1. SnO [Pbcm]: DFT-HSE06 calculated band gap Eg 2.29 eV; vs measured: SnO (P4/nmm): band gap = 0.7 eV (indirect, optical absorption)
2. BaSrPb4 [P2/m], m/n superlattice, m = 1, n = 1: HSE12s calculated band gap Eg 0.00 eV
3. CuAlTe2 [I-42d]: DFT-HSE06 calculated band gap Eg 2.21 eV; vs measured: band gap = 2.06 eV
4. MgZnO2 [P4/mmm], m/n superlattice, m = 1, n = 1: PBEsol0 calculated band gap Eg 4.21 eV; vs measured: MgZnO2 (alloy, P63mc): band gap = 4.5 eV (film)
5. Ni2Pd2Si [Cmm2], m/n superlattice, m = 2, n = 2: WC calculated band gap Eg 0.00 eV
6. Pt2AuZn [P4/mmm]: DFT-HSE06 calculated band gap Eg 0.00 eV
7. MoPdCo2Ge2 [P4mm]: DFT-r2SCAN calculated band gap Eg 0.00 eV
8. rock-salt HgS [Fm-3m]: DFT-HSE06 calculated band gap Eg 0.00 eV; vs measured: HgS (α (trigonal)): band gap = 2.0 eV
9. Ni4GeSi [P4/mmm]: mTASK calculated band gap Eg 0.00 eV
10. Na2SrS2 [P-3m1]: SOGGA calculated band gap Eg 2.84 eV
11. CaTlSeBr [R3m]: DD-PBE0 calculated band gap Eg 3.29 eV
12. AgPN2 [I-42d]: DFT-HSE06 calculated band gap Eg 3.42 eV